When AsSc2Te (space group P63/mmc) is calculated with PET-OMat-S (machine-learned potential) (remark: without LO-TO splitting), the highest optical phonon frequency at Γ is 252 cm-1.

We ran HSE06 on the Ag-Al compound AgAl4 (space group R-3m) (under uniaxial strain of +1% in the [11-20] direction) (remark: without LO-TO splitting) and found that its highest optical phonon frequency at Γ is 330 cm-1.

We ran PET-OMAD-S (machine-learned potential) on ZrNbW4 (space group F-43m) (remark: without LO-TO splitting) and found that its highest optical phonon frequency at Γ is 278 cm-1.

We ran PBEsol on Ga2SSi (space group I-42d) (remark: without LO-TO splitting) and found that its highest optical phonon frequency at Γ is 407 cm-1.

When Ga3Al2P2Sb3 (space group R3m) is calculated with r2SCAN (remark: without LO-TO splitting), the highest optical phonon frequency at Γ is 423 cm-1.

We ran PET-OMAD-S (machine-learned potential) on anatase titanium(IV) oxide (space group I41/amd) (+1.6% uniaxial deformation along [001], cell otherwise fixed) (remark: without LO-TO splitting) and found that its highest optical phonon frequency at Γ is 606 cm-1. Experiment gives unstrained TiO2 (anatase, I41/amd) a highest zone-centre phonon of 639 cm⁻¹ (powder, Raman).

We ran PBEsol on Ba2Lu2O5 (space group P4/mmm) (-1.5% biaxial strain in the (001) plane) (remark: without LO-TO splitting) and found that its highest optical phonon frequency at Γ is 710 cm-1.

When BeTe (space group P42/mnm) (-1% uniaxial strain along [110]) is calculated with r2SCAN+D4 (remark: without LO-TO splitting), the highest optical phonon frequency at Γ is 511 cm-1. Measurements on BeTe (F-43m) find a highest zone-centre phonon of 461 cm⁻¹ (film, Raman scattering).

We ran PET-MAD-S 1.6 (machine-learned potential) on the Sc-Hf-Zn compound Sc2HfZn (space group P4/mmm) (remark: without LO-TO splitting) and found that its highest optical phonon frequency at Γ is 200 cm-1.

When vacancy-ordered double perovskite rubidium chloroplatinate is calculated with PBEsol (remark: without LO-TO splitting), the highest optical phonon frequency at Γ is 339 cm-1.

We ran PET-OMat-S (machine-learned potential) on Al2In4PSb5 (space group P3m1) (biaxially strained by +3% in the (0001) plane) (remark: without LO-TO splitting) and found that its highest optical phonon frequency at Γ is 303 cm-1.

We ran PET-OMAD-S (machine-learned potential) on the Sr-Ga-Sn-Pb compound Sr3Ga2SnPb (space group Imm2) (remark: without LO-TO splitting) and found that its highest optical phonon frequency at Γ is 245 cm-1.